Compound; Symmetry; System; Theory; Remark; Result; measured
CoSn2I6; C2/m; -; r²SCAN+rVV10; -; "directional harmonic mean hole mass ⟨1/m_h*⟩⁻¹ 0.443 mₑ; highest spin magnetic moment among all atomic sites 2.534 Bohr magnetons"; -
TiV₂; I4/mmm; -; N12; -; "density of states within about 0.2 eV of the Fermi energy 1.782 states/eV per atom; average Fermi velocity 2.616 10⁵ m/s; intraband plasma frequency ω_p (isotropic average) 5.447 eV; in-plane Drude plasma frequency 5.868 eV; ħω_p,c 4.490 eV; ρ_0λ averaged over transport directions 5.031 10⁻¹⁶ Ω m²"; -
AlIn₃N₆Sc₂; Cmmm; -; SCAN; doubtful: it includes the strain energy of another functional's geometry; formation enthalpy -0.83 eV per atom; -
AlMo₂; Cmcm; -; PET-OMat-S (machine-learned potential); -; volume per atom 15.6 Å3/atom; -
KRhSe2; R3m; -; PBEsol; -; B_0 58 GPa; -
KInCl3; R3; -; HSE06; -; calculated minimum direct band gap 3.376 eV; -
IrPt₁₀Rh; I4/mmm; -; r²SCAN; -; volume per atom 15.1 Å3/atom; -
FeGaGe; F4̄3m; -; vdW-DF-cx; -; "density of states within about 0.2 eV of the Fermi energy 0.878 states/eV per atom; average Fermi velocity 4.101 10⁵ m/s"; -
beta-SeO2; Pmc21; -1.6% biaxial strain in the (001) plane; PET-OMat-S+D3(BJ) (machine-learned potential); -; volume per atom 14.4 Å3/atom; unstrained SeO2 (P42/mbc): volume = 14.65 Å³/atom (173 K, diffraction)
GeSi₄Sn₃; Cmm2; (001) plane strained biaxially by +3%; GFN1-xTB (tight binding); -; "strain energy E_s 31.34 meV/atom; direction-averaged in-plane stress σ_ip (positive for tension) 2.473 GPa"; -
BCaMg₂N₃; P6₃/mmc; (0001) plane strained biaxially by -1.5%; r²SCAN; -; out-of-plane strain ε_⊥ for the (0001) orientation 0.436 %; -
Ba₄Se₃Te; I4/mmm; ε_[110] = -0.5%, uniaxial; PBEsol; -; "strain energy E_s 0.125 meV/atom; uniaxial stress (tension positive) -0.216 GPa"; -
LiSTl; P3m1; -; LDA; -; formation enthalpy -0.78 eV per atom; -
Ag₃Ni₃Sn₂; P6̄m2; -; TM; -; volume per atom 15.3 Å3/atom; -
LiP₃Si₂; Imm2; +2.25% shear deformation between [001] and [100]; SCAN+rVV10; -; calculated minimum direct band gap 0.338 eV; -
CoRuY₄; I422; -; r²SCAN; -; wavenumber of the lowest-lying optical phonon at the Brillouin zone centre (negative if imaginary) 63.64 cm⁻¹; -
Sn2PtSe3S3; P1; -; rVV10; -; formation enthalpy -0.43 eV per atom; -
Cu2ZnSnS4; I-4; -; DD-r²SCANH; -; calculated VBM–CBM gap 1.18 eV; -
BPSi₂; I4̄2d; -; MACE-MPA-0 (machine-learned potential); -; B_0 115 GPa; -
WRh2Cu; I4/mmm; -; MACE-MPA-0 (machine-learned potential); -; "C44 127.0 GPa; Poisson's ratio (Voigt–Reuss–Hill average) 0.328; longitudinal wave velocity of the polycrystalline aggregate 5.454 km/s; polycrystalline shear wave velocity 2.760 km/s; Θ_D (elastic) 382.6 K"; -
NbSe₆Ti₂; R3̄; -; r²SCAN+D3(BJ)-ATM; -; formation enthalpy -1.18 eV per atom; -
AgHS; Aem2; (100) plane strained biaxially by +1.5%; G0W0+BSE; -; RI at 589 nm (incl. excitons) 2.420; -
Br₃INa₄; I4̄2m; -; PET-OMat-S (machine-learned potential); -; volume per atom 38.6 Å3/atom; -
Ba2PdCuSb2; P-6m2; -; mBEEF; -; formation enthalpy -0.96 eV per atom; -